First-principles data

crystal & symmetry & case & theory & mean atomic volume [Å3/atom] & observed \\
\hline
orthorhombic Pb$_2$SSe & Amm2, No. 38 & - & rev-vdW-DF2 & 27 & - \\
rhombohedral GeSe & R3m & - & LDA & 21 & GeSe (Pnma): volume 22.57 Å³/atom (diffraction) \\
trigonal NbWS$_3$Se & P3m1, No. 156 & biaxial ε$_∥$ = -1.6%, (0001) plane & GFN1-xTB (tight binding) & 17 & - \\
orthorhombic SbNbTe$_4$ & Cmmm, No. 65 & - & LDA & 32 & - \\
rhombohedral Mo-Ru-Co compound Mo$_4$RuCo & R$\bar{3}$m, No. 166 & under 1.5 GPa pressure & PBEsol & 16 & - \\
trigonal GeTaCSn & P3m1, No. 156 & - & MACE-MPA-0 (machine-learned potential) & 19 & - \\
hexagonal barium copper telluride (Ba$_2$CuTe$_3$) & P$\bar{6}$, No. 174 & - & SevenNet-0 (machine-learned potential) & 48 & - \\
trigonal scandium indium nitride (Sc$_2$InN$_3$) & P$\bar{3}$m1, No. 164 & - & CHGNet 0.3.0+D3(BJ) (machine-learned potential) & 12 & - \\
monoclinic indium gallium oxide (InGa$_3$O$_6$) & Cm, No. 8 & under 9 GPa pressure & GFN1-xTB (tight binding) & 11 & - \\
trigonal gallium aluminum antimonide (GaAl$_2$Sb$_3$) & P3m1, No. 156 & - & PET-OMAD-S+D3(BJ) (machine-learned potential) & 28 & - \\
monoclinic scandium aluminum nitride (Sc$_5$AlN$_6$) & C2/m, No. 12 & - & SevenNet-l3i5 (machine-learned potential) & 11 & - \\
tetragonal hafnium zirconium carbide (HfZrC$_2$) & P4/mmm, No. 123 & - & MACE-MPA-0 (machine-learned potential) & 13 & - \\